Calculated properties

SevenNet-0 (machine-learned potential) predicts that ordered Zr0.5Ti0.5V2Mo3 (C2/m) has a bulk modulus of 204 GPa.

SevenNet-l3i5 (machine-learned potential) predicts that AgSc3As2Se2 (P-4m2) has a C44 of 10.02 GPa, a VRH Poisson's ratio of 0.412, an aggregate compressional wave velocity VP of 3.709 km s⁻¹, an isotropic aggregate VS of 1.432 km s⁻¹ and a Debye temperature from elastic wave velocities of 157.9 K.

PBEsol gives CsGaTe2 (C2) a theoretical band-gap energy of 1.49 eV.

HSE06 predicts that Cu2SiS3 (Imm2) has a formation energy from the elements of -0.57 eV/atom.

PET-MAD-S 1.6 (machine-learned potential) predicts that A15 Ti3Sb has a V/N of 17.6 Å³/atom. Experimentally, Ti3Sb (Pm-3n) has a volume of 17.76 Å³/atom (diffraction).

PET-OMAD-S (machine-learned potential) predicts that chalcopyrite CuInTe2 (uniaxial [100] strain of -2%) (remark: without LO-TO splitting) has a highest-frequency Γ mode without LO–TO splitting of 184 cm⁻¹.

r2SCAN gives ordered Mg0.25Zn0.25Cd0.5Te (Cm) (biaxial ε∥ = +3%, (010) plane) (remark: doubtful) a low-frequency dielectric constant of 10.4.

GAM gives Ti3Mn2Fe (P4/mmm) (biaxial ε∥ = +3%, (001) plane) (remark: doubtful) a V/N of 15.1 Å³/atom.

PBEsol predicts that LaTaAsO (P4/nmm) (at the lattice parameters of LaTaPO) has a min. optical phonon freq. at Γ (imag. as negative) of 74.23 cm⁻¹.

PBEsol predicts that TeSe3O8 (Pm) (remark: doubtful: it includes the strain energy of another functional's geometry) has an E_mix (ref. SeO2 and TeO2, both Pmc21) of -0.175 meV/atom.

PET-OMat-S (machine-learned potential) predicts that RbSc2Cl7 (Cmmm) (biaxial ε∥ = +3%, (001) plane) has a ΔE vs. the undeformed cell of 12.31 meV/atom and a half-trace of the in-plane stress tensor (compression negative) of 2.276 GPa.

PBEsol predicts that YInSSe (R3m) has an electron band mass of 0.54 m_0.

PBEsol gives LuSc2AlO6 (R3) an isotropic aggregate VS of 3.848 km s⁻¹ and a Debye temperature from elastic wave velocities of 572.4 K.

HSE06 gives CdIn2O4 (P-42m) a V/N of 17.5 Å³/atom. In the lab, CdIn2O4 (Fd-3m) shows a volume of 13.75 Å³/atom (diffraction).

TM predicts that Mg3BeSTe3 (R3m) has a V/N of 27.3 Å³/atom.

r2SCAN+D3(BJ) predicts that ordered Sn0.75Ge0.25S0.5Se1.5 (P3m1) (uniaxial [1-100] strain of +1.2%) has a V/N of 24.7 Å³/atom.